Formula; Space group; Functional; Remark; Formation energy [eV per atom]; measured
ZnAgAu2; P4/mmm; r2SCAN meta-GGA; -; -0.16; -
AuCaRbS2; Cmme; r2SCAN meta-GGA; -; -1.42; -
Cd2SSe; I-42d; DFT-LDA; -; -0.60; -
TiHf2Se6; R-3; vdW-DF2; -; -1.26; -
Zn3Mg2Te5; I-4m2; BLYP; doubtful: it includes the strain energy of another functional's geometry; -0.73; -
SnSr2O4; P2_1/m; PBEsol+D3(BJ); doubtful: it includes the strain energy of another functional's geometry; -2.35; -
CuPdBa2P2; P-6m2; DFT-LDA; -; -0.93; -
Lu2ScS4; Cm; r2SCAN meta-GGA; -; -2.30; -
CdCa2Te3; P-3m1; SCAN+rVV10; -; -1.30; -
Al2MnSi; P6_3/mmc; rMS-RPBEl; -; -0.21; -
HgPb3Te4; R3m; r2SCAN meta-GGA; -; -0.27; -
LuPO4; P4/nbm; DFT-LDA; doubtful: it includes the strain energy of another functional's geometry; -3.20; LuPO4 (I41/amd): formation enthalpy = -1956 kJ/mol (powder, 298.15 K, oxide-melt solution calorimetry)
Zn2MgSSe2; I-4m2; PET-OMAD-S (machine-learned potential); -; -0.88; -
Zn3Mg3S5Se; P3m1; DFT (PBEsol); -; -1.08; -
ZnScInSSe3; P1; SevenNet-l3i5 (machine-learned potential); -; -0.93; -
LiNa3H4S4; P1; DFT-LDA; doubtful: it includes the strain energy of another functional's geometry; -0.78; -
Ir4YCa; F-43m; mBEEF; -; -0.66; -
SnZrHfSe6; R3; rVV10; -; -0.91; -
Ga2Al2AsBi3; P3m1; r2SCAN meta-GGA; -; -0.05; -
SeAs2O6F2; P-3; SevenNet-l3i5+D3(BJ) (machine-learned potential); -; -1.08; -
InSbSSe2; P3m1; RPA@r²SCAN; -; -0.48; -
In8Au2PdNi; I4/mmm; BEEF-vdW; -; -0.20; -
TiHf2S3Se3; P3m1; HSE06+D3(BJ); doubtful: it includes the strain energy of another functional's geometry; -1.58; -
PdV3; Cmmm; SevenNet-l3i5 (machine-learned potential); -; -0.07; -
Ag4PtCu; C2/m; HSE06 hybrid DFT; -; 0.01; -
In2RuZr6; P-62m; OFR2; doubtful: it includes the strain energy of another functional's geometry; -0.34; -
Pt3PdHf4Ge4; P-43m; OFR2; -; -0.96; -
Zn2BeSeTeS; Cm; WC; doubtful: it includes the strain energy of another functional's geometry; -0.62; -
Ti6C; P-31m; DFT (PBEsol); -; -0.24; -
In4TeSeS2; Cm; PET-OMat-S+D3(BJ) (machine-learned potential); -; -0.48; -
AlNbTiC; P-6m2; SCAN+rVV10; -; -0.75; -
Sn2Mo; I4/mcm; DFT (PBEsol); -; -0.05; -